Formula; Symmetry; Case; Method; Remark; Result; experiment
NbTa2N3; Imm2; biaxially strained by +1.2% in the (001) plane; r2SCAN; -; cell volume per atom 11.6 Å³ per atom; -
GeSi2O6; C222; +3% biaxial strain in the (001) plane; PBE; -; calculated band gap 4.41 eV; -
cesium sodium yttrium fluoride; Fm-3m; fixed Cs2NaBiF6 cell; PBE; -; "ν_VRH 0.267; longitudinal sound speed in the polycrystalline material 3.206 km s⁻¹; shear sound speed (polycrystalline) 1.809 km s⁻¹; θ_D from the mean sound velocity 219.3 K"; -
ReMoW2S8; P3m1; -; rVV10; -; N(E) within ~0.4 eV of E_F 0.314 states/eV per atom; -
AlAgCo2; Fm-3m; -; PET-OMat-S (machine-learned potential); -; incompressibility 150 GPa; -
Ga2PAs; P3m1; -; GFN1-xTB (tight binding); -; "single-crystal elastic constant C44 27.88 GPa; ν_VRH 0.271; Vickers hardness H_V from an empirical formula 5.155 GPa; longitudinal sound speed in the polycrystalline material 4.974 km s⁻¹; shear sound speed (polycrystalline) 2.787 km s⁻¹; θ_D from the mean sound velocity 323.9 K"; -
antimony(III) telluride; -; 2D sheet, biaxial in-plane strain ε = +3%; PBE; -; frequency of the lowest Γ-point optical mode (negative values denote imaginary frequencies) 43.28 cm⁻¹; -
PbSi2C2Sn; P3m1; -; PBEsol; -; cell volume per atom 17.3 Å³ per atom; -
VTaSiN; R3m; at 1.5 GPa; PET-MAD-S 1.6 (machine-learned potential); doubtful: it relaxed to a cell whose proportions differ from the given one's by over 8%; cell volume per atom 11.9 Å³ per atom; -
Al3B5N8; Pm; -; rev-vdW-DF2; -; cell volume per atom 10.7 Å³ per atom; -
TiZr3O8; I-42m; biaxially strained by -0.75% in the (001) plane; PBE; -; cell volume per atom 11.2 Å³ per atom; -
rocksalt vanadium monohydride; -; -; AM05; -; formation enthalpy -0.27 eV/atom; -
KNN; R3; -; SCAN; -; calculated band gap 2.90 eV; -
AlP; P63mc; on the lattice of AlAs; PBEsol; -; calculated band gap 1.91 eV; unstrained AlP (zincblende, F-43m): band gap = 2.4 eV (indirect)
SnGeS2; R-3m; -; PBEsol; -; "Hill-averaged shear modulus G_H 41.17 GPa; E_VRH 102.2 GPa; single-crystal elastic constant C11 116.4 GPa; single-crystal elastic constant C12 28.43 GPa; single-crystal elastic constant C13 50.36 GPa; single-crystal elastic constant C33 103.3 GPa"; -
GaScO3; Pm-3m; -; PBE; -; conduction-band effective mass 0.71 m₀; -
paraelectric LiNbO3; R-3c; -3% biaxial strain in the (11-20) plane; HSE06@PBE; -; calculated min. direct gap 4.482 eV; unstrained LiNbO3 (R3c): smallest direct gap = 4.0 eV (single crystal, 298 K, direct transition)
Ga6N5P; Cm; -; r2SCAN+D3(BJ); doubtful: it includes the strain energy of another functional's geometry; formation enthalpy -0.48 eV/atom; -
Nb2SSe2Te; P3m1; P3m1 order with 8% unlike pairs; r2SCAN+D3(BJ); -; "a-axis lattice constant 3.476 angstrom; c lattice constant 12.97 angstrom; theoretical density 6.160 g/cm³; nearest-neighbor distance averaged over all atoms 2.588 angstrom"; -
Sn2CaSrO6; Pmma; Pmma ordering, 67% unlike pairs; PBE; doubtful: it includes the strain energy of another functional's geometry; relative energy E_rel (reference: Imm2 ordering) 4.300 meV atom⁻¹; -
GaI3O9; P63; biaxially strained by +2.4% in the (0001) plane; PBE; -; "a-axis lattice constant 9.437 angstrom; c lattice constant 5.319 angstrom; theoretical density 4.812 g/cm³; nearest-neighbor distance averaged over all atoms 1.850 angstrom; min. Ga–1NN distance 2.015 angstrom; distance from gallium to the furthest atom in its first coordination sphere 2.027 angstrom"; unstrained GaI3O9 (P63): a = 9.092, c = 5.286 Å (290 K, diffraction)
cadmium diphosphide; I4122; -; rSCAN; doubtful: it includes the strain energy of another functional's geometry; formation enthalpy -0.17 eV/atom; -
ScGaN2; R-3m; -; MACE-MPA-0 (machine-learned potential); -; incompressibility 195 GPa; -
Pb3SSe2; P-3m1; -; PET-MAD-S 1.6 (machine-learned potential); -; formation enthalpy -0.69 eV/atom; -